Computed values

## rhombohedral lanthanum scandate (LaScO3) (R-3, #148), in the LaYO3 lattice
r2SCAN meta-GGA results
computed lowest direct band-gap energy E_dir: 4.412 eV
experiment: unstrained LaScO3 (Pnma): band gap 6.0 eV (onset of optical conductivity)

## half-Heusler SnAlLi
DFT (PBEsol) results
isotropic aggregate V_P: 4.844 km s⁻¹
isotropic aggregate V_S: 2.904 km s⁻¹
Debye temperature from elastic wave velocities: 343.2 K